* α-SnS (space group Pnma, orthorhombic), cell and ions relaxed in r2SCAN+rVV10: r2SCAN with spin-orbit coupling (remark: by independent particles and with the shift to HSE06's gap) electronic permittivity 12.2 [observed: electronic permittivity 19 (single crystal, along b, 300 K, oscillator fit to polarised far-infrared reflectivity)]
* B1 MgS: PBE+D3 (remark: without LO-TO splitting) highest zone-center phonon frequency 253 cm⁻¹ [observed: highest zone-centre phonon 240 cm⁻¹ (infrared spectroscopy)]
* inverse spinel MgIn2S4 (space group Imma, orthorhombic), with r2SCAN cell and atomic positions: G0W0@r2SCAN theoretical least direct gap 2.29 eV
* cubic RbCoF3 (space group Pm-3m, cubic): HSEsol (remark: in its own antiferromagnetic order) net magnetic moment 0.00 μB per atom
* L12 PdAu3 (space group Pm-3m, cubic): DFT (PBEsol) volume 16.3 Å³ per atom
* tetragonal Sr2CuO2Cl2 (space group I4/mmm, tetragonal): B3LYP electronic permittivity 3.80 [observed: electronic permittivity 3.8 (quoted experimental value)]
* cubic TlI: BEEF-vdW lattice constant a 4.357 Å [observed: a = 4.21 Å (CsCl type)]
* orthorhombic Ba2YGaTe5 (space group Cmc2_1, orthorhombic), cell and ions relaxed in r2SCAN+rVV10: mBJ theoretical band gap 1.01 eV [observed: band gap 1.08 eV (powder, diffuse reflectance)]
* chalcopyrite ZnGeP2 (space group I-42d): r2SCAN+D3 formation energy -0.28 eV per atom [observed: formation enthalpy -96.7 kJ/mol]
* magnetite (Fe3O4) (space group Fd-3m): PBE+U (remark: the highest of several) LO phonon at Γ 631 cm⁻¹
* trirutile CoTa2O6: r2SCAN+D4 volume 11.4 Å³ per atom [observed: volume 11.43 Å³/atom (diffraction)]
* OsSe2 (space group Pa-3): r2SCAN meta-GGA lattice constant a 5.976 Å [observed: a = 5.94 Å (C2 (pyrite type), diffraction)]
* GdScO3 (space group Pnma): BLYP lattice constant a 5.824 Å, lattice constant b 8.104 Å, lattice constant c 5.561 Å [observed: a = 5.745, b = 7.931, c = 5.481 Å (orthorhombic perovskite, Pnma setting, powder X-ray diffraction, on the paper's own axes)]
* UB2 (space group P6/mmm): B3LYP formation energy -0.62 eV per atom [observed: formation enthalpy -164.43 kJ/mol, or -0.56807 eV/atom (298 K)]
* TlInP2Se6 (space group P-1): rev-vdW-DF2 volume 26.6 Å³ per atom [observed: volume 26.06 Å³/atom (175 K, diffraction)]
* filled skutterudite LaFe4Sb12: vdW-DF3-opt2 net magnetic moment 0.06 μB per atom